LuFrSe₂ (No. 166), +1.6% equibiaxial strain in (101̄0), other strain components zero by DFT-PBEsol => static dielectric constant 15
SnAg₂Ca (No. 123) by DFT-HSE06 => elastic constant C33 75.13 GPa, elastic constant C44 24.63 GPa, Poisson's ratio (Hill average) 0.308, longitudinal speed of sound in a polycrystal 3.507 km/s, transverse speed of sound in a polycrystal 1.847 km/s, elastic Debye temperature 217.0 K
InGa3PAs3 (Amm2) by DFT-HSE06 => volume 24 Å³ per atom
SnAlMn (No. 62) by HSEsol => volume 15 Å³ per atom
potassium tantalate (No. 221), starting from the Pm-3m structure by DFT (LDA) => mean electronic relative permittivity 5.476, long-wavelength refractive index (mean over directions) 2.340, birefringence (extraordinary less ordinary index) 0.000 [observed: electronic permittivity = 4.592, refractive index = 2.152 (single crystal, refractive index at 1539 nm)]
rhombohedral bismuth (No. 166), -1.5% [11̄00] uniaxial strain by HSE12s => volume 36 Å³ per atom [observed: unstrained Bi (R-3m): volume = 35.07 Å³/atom (78 K, diffraction)]
NbHf₂C₂ (No. 166) by PBEsol+DMFT => largest lasting moment of a d shell in the paramagnet 0.068 μB, largest instantaneous moment of a d shell 1.659 μB, mass enhancement of the quasiparticles 1.017
Ca2GeSiN4 (I-4) by MACE-MPA-0+D3(BJ) (machine-learned potential) => elastic constant C44 92.30 GPa, Poisson's ratio (Hill average) 0.296, longitudinal speed of sound in a polycrystal 7.399 km/s, transverse speed of sound in a polycrystal 3.980 km/s, elastic Debye temperature 570.4 K
Al₂Ga₂P₃Sb (No. 160) by GFN1-xTB (tight binding) => volume 23 Å³ per atom
Rh₂Re (No. 63) by optB88-vdW => formation energy -0.2 eV per atom
C15 NbCo2 (Fd-3m), +1% uniaxial strain along [111] by PBEsol+DMFT => largest lasting moment of a d shell in the paramagnet 0.260 μB, largest instantaneous moment of a d shell 1.756 μB, mass enhancement of the quasiparticles 1.408
Al₇AgLa₂ (No. 115) by PET-MAD-S 1.6 (machine-learned potential) => formation energy -0.4 eV per atom